Calculated properties

YSc2In3N6 [Cm], +2.4% biaxial strain in the (001) plane; DFT (PBE); calculated Eg (direct) 1.293 eV
K2SeO [P63mc]; PBE+D3; calculated Eg (direct) 0.986 eV
WGeSi [I4mm]; DFT (PBEsol); N(E) within ~0.2 eV of EF 0.175 states/eV per atom; Fermi velocity averaged over the Fermi surface 4.829 10⁵ m/s
MgTiO3 [Pm-3m], at 8 GPa; PBEsol+U (remark: without LO-TO splitting); highest Γ-point phonon frequency 752 1/cm [experiment: MgTiO3 (R-3) at ambient pressure: highest zone-centre phonon 714 cm⁻¹ (powder, 293 K, Raman spectroscopy)]
B2 LuAu, +2% biaxial strain parallel to (001); WC (remark: doubtful); ΔE vs. the undeformed cell 1.429 meV/atom
germanium(IV) nitride (Ge3N4) [I-43d]; SCAN; atomic volume 11.2 Å^3/atom
PtCoSi [F-43m]; MACE-MPA-0 (machine-learned potential); formation energy from the elements -0.12 eV atom⁻¹
Hf3Ta2Al3 [P63/mcm]; DFT (PBEsol); N(E) within ~0.4 eV of EF 0.656 states/eV per atom